DFT results

Within MACE-MPA-0 (machine-learned potential), Co4 Ir1 (#139) is found to have a bulk modulus of 224 GPa.
Within DFT-PBEsol, Rh3 Ru7 (#156) ((10$\bar{1}$0) in-plane biaxial strain of +3%, no out-of-plane cell relaxation) is found to have a mean distance to the nearest neighbour of 2.661 Å, a shortest distance from Rh to its first shell of neighbours of 2.701 Å and a longest distance from Rh to its first shell of neighbours of 2.812 Å.
A 2D sheet of Mo1 S2 was studied in WC, where its calculated band gap equals 1.66 eV.
Within DFT-PBE, ordered Al$_{0.5}$Ga$_{1.5}$NSb (#8) is found to have a density of states within about 0.2 eV of the Fermi level of 0.205 states/eV per atom.
orthorhombic GeS$_{2}$ (#43) was studied in DFT (r2SCAN) (remark: doubtful: it includes the strain energy of another functional's geometry), where its formation energy equals -0.42 eV/atom. When GeS2 (P21/c) is measured, the formation enthalpy is -125 kJ/mol (at 298 K, by fluorine bomb calorimetry).
Within DFT (r2SCAN), P1 Ru1 Zr1 (#62) (+0.5% uniaxial strain parallel to [001]) is found to have a longest distance from P to its first shell of neighbours of 2.763 Å and a mean transverse strain of -0.141 %.
Ti2CoPtSi2 (P21/m) (+3.6% uniaxial strain along [100]) was studied in SevenNet-0 (machine-learned potential), where its energy relative to the unstrained cell equals 5.525 meV/atom and its uniaxial stress, positive in tension equals 3.367 GPa.
Within DFT (r2SCAN), Co3 Ge4 Ni1 (#146) (ε$_{biax}$ = +1.6% in the (0001) plane) (remark: doubtful: the k-mesh, or the interpolation on it, may be too coarse) is found to have a density of states within about 0.2 eV of the Fermi level of 0.421 states/eV per atom.
PtNiSi2 (Pmn21) (+2% uniaxial strain along [100]) was studied in PET-OMAD-S (machine-learned potential), where its volume equals 13.5 Å³/atom.
Mo3 W4 (#42) (ε$_{biax}$ = -1.5% in the (001) plane) was studied in DFT-PBEsol, where its volume equals 15.3 Å³/atom.
Within PET-OMat-S (machine-learned potential), TaSi2C3 (P3m1) is found to have a shear modulus (Hill average) of 107.9 GPa, a Young's modulus (Hill average) of 273.9 GPa, an elastic constant C11 of 387.6 GPa, an elastic constant C12 of 101.3 GPa, an elastic constant C13 of 95.67 GPa and an elastic constant C33 of 420.7 GPa.
Within DFT-PBEsol, Co1 Ni1 Si2 Ta2 (#160) is found to have a lattice constant a of 3.953 Å, a lattice constant c of 19.39 Å, a density of 10.17 g/cm³, a mean distance to the nearest neighbour of 2.409 Å, a shortest distance from Ta to its first shell of neighbours of 2.394 Å and a longest distance from Ta to its first shell of neighbours of 2.439 Å.
Al2 N6 Sc3 Y1 (#156) (P3m1 ordering, 25% unlike pairs) was studied in revTPSS (remark: doubtful: it includes the strain energy of another functional's geometry), where its energy relative to the P3m1 order with 17% unlike pairs equals 1.483 meV/atom.
Within DFT (LDA), Ag1 Nb1 (#194) (at the lattice parameters of NbCu) (remark: doubtful) is found to have a density of states within about 0.2 eV of the Fermi level of 0.609 states/eV per atom.
Within SevenNet-0 (machine-learned potential), Cr1 N3 Nb1 Ti1 (#156) is found to have a shear modulus (Hill average) of 49.94 GPa, a Young's modulus (Hill average) of 136.1 GPa, an elastic constant C11 of 285.4 GPa, an elastic constant C12 of 212.2 GPa, an elastic constant C13 of 117.3 GPa and an elastic constant C33 of 158.9 GPa.
Within LDA (VWN), Hf1 Pt1 S4 (#10) (-4.5% uniaxial strain parallel to [001]) is found to have a hole mass (harmonic mean over directions) of 0.505 m_e.
Within DFT-PBE, ordered Sn$_{0.25}$Si$_{0.75}$ (#115) is found to have a shear modulus (Hill average) of 46.97 GPa, a Young's modulus (Hill average) of 115.2 GPa, an elastic constant C11 of 139.6 GPa, an elastic constant C12 of 23.95 GPa and an elastic constant C13 of 46.34 GPa.
Si1 Ti1 (#65) ((001) in-plane biaxial strain of -4.5%, no out-of-plane cell relaxation) was studied in DFT (LDA), where its calculated band gap equals 0.00 eV. In the lab, unstrained Si1 Ti1 (Pnma) shows a band gap of 0 eV (metallic, no gap).
Within DFT-PBEsol, ordered K$_{0.8}$Li$_{0.2}$F (#166) is found to have a density of 2.610 g/cm³, a mean distance to the nearest neighbour of 2.520 Å, a lattice constant a of 3.570 Å, a lattice constant c of 44.67 Å and a mean distance from the K site to its 6 nearest neighbours of 2.609 Å.
Within DFT (r2SCAN), ordered Zr$_{1.5}$Ti$_{0.5}$O$_{3}$S (#6) is found to have a calculated smallest direct gap of 2.058 eV.
Within PBE+D3(BJ), Mo1 Nb1 S8 W2 (#25) is found to have a formation energy of -1.01 eV/atom.
Within PBE+D3(BJ), Al1 Ga1 In4 S3 Se3 (#8) (ε$_{biax}$ = +1% in the (001) plane) is found to have a lattice constant a of 11.40 Å, a lattice constant b of 3.942 Å, a lattice constant c of 13.47 Å, a density of 5.216 g/cm³, a mean distance to the nearest neighbour of 2.550 Å and a shortest distance from Se to its first shell of neighbours of 2.647 Å.
Within GW (G0W0 from LDA), tetragonal PbTiO$_{3}$ (+1.6% uniaxial strain parallel to [110]) is found to have a calculated band gap of 3.13 eV.
In4C3 (R-3m) was studied in AM05, where its formation energy equals 1.01 eV/atom.